Formula; Space group; Theory; Volume per atom [Å³/atom]; experiment
Ca3Pb3Bi6Te16; C2/m, monoclinic; r2SCAN+rVV10; 34.6; -
Cs3Ga13As10; R-3, rhombohedral; r2SCAN+rVV10; 24.1; -
Na2ScInS4; R-3m, rhombohedral; r2SCAN+rVV10; 20.2; -
Sr9Cu6Hf7O20S6; P2/m, monoclinic; r2SCAN+U; 15.5; -
trivanadium heptaoxide (V3O7); C2/m, monoclinic; DFT-r2SCAN; 11.6; -
Hf5Ge3; P63/mcm, hexagonal; DFT-r2SCAN; 19.0; -
α-Na3PO4; P-421c; DFT-r2SCAN; 12.2; -
ZnTiV2N2; P63/mmc, hexagonal; DFT-r2SCAN; 11.0; -
Cs8Zn11GeS16; P1, triclinic; DFT-r2SCAN; 26.2; -
YVO3; Pnma; r2SCAN+U; 11.3; volume = 11.14 Å³/atom (diffraction)
wurtzite-stannite Cu2CdSiSe4; -; DFT-r2SCAN; 22.4; -
Zr6TlAl6C9Sb2; P-3m1, trigonal; r2SCAN+rVV10; 14.6; -